DFT results

[DFT-PBE] U2Ag9Al8 (R-3m, rhombohedral): site magnetic moment (max.) = 2.58 μ_B, magnetization = 0.00 T, absolute DOS spin polarization at EF = 0.0 %, E(lowest non-FM order) − E(FM) = -33 meV per magnetic atom
[r2SCAN+rVV10] Ga8B9N9Se8 (R-3m, rhombohedral): formation energy = -1.06 eV atom⁻¹
[DFT-PBE] β-MnO2 (P42/mnm): density = 5.13 g/cm3, E_hull (compound itself excluded from the hull) = -111 meV/atom, cohesive energy of the solid = 5.06 eV atom⁻¹ [measured: density = 5.08 g/cm³ (pyrolusite), cohesive energy = 4.4716 eV per atom (tetragonal, 0 K)]
[DFT-PBE] Ti2CO (P4/mmm), no spin: density = 5.16 g/cm3, cohesive energy of the solid = 7.06 eV atom⁻¹, DOS at EF = 0.45 per eV per atom
[DFT-r2SCAN] Cs3CrO4Cl (I4/mcm): formation energy = -2.11 eV atom⁻¹
[DFT-r2SCAN] Cr3TcO8 (Cmmm, orthorhombic): formation energy = -2.09 eV atom⁻¹
[DFT-r2SCAN] Ta3W6As (P4/mmm, tetragonal): density = 17.46 g/cm3, E_hull (compound itself excluded from the hull) = 185 meV/atom, cohesive energy of the solid = 7.47 eV atom⁻¹, DOS at EF = 0.61 per eV per atom
[DFT-r2SCAN] CuMnTeI (I212121, orthorhombic): net magnetic moment μ = 0.00 Bohr magnetons per atom
[DFT-PBE] ZnTe (P-1, triclinic): volume = 29.4 Å^3/atom [measured: ZnTe (F-43m): volume = 28.22 Å³/atom (diffraction)]
[DFT-r2SCAN] MnCu3 (P63/mmc, hexagonal): volume = 12.2 Å^3/atom
[DFT-r2SCAN] YMnNi4 (F-43m, cubic): site magnetic moment (max.) = 4.14 μ_B, magnetization = 0.80 T, absolute DOS spin polarization at EF = 73 %, E(lowest non-FM order) − E(FM) = 30 meV per magnetic atom
[DFT-r2SCAN] Sr3CoO5 (I4/mcm, tetragonal): calculated energy gap = 0.84 eV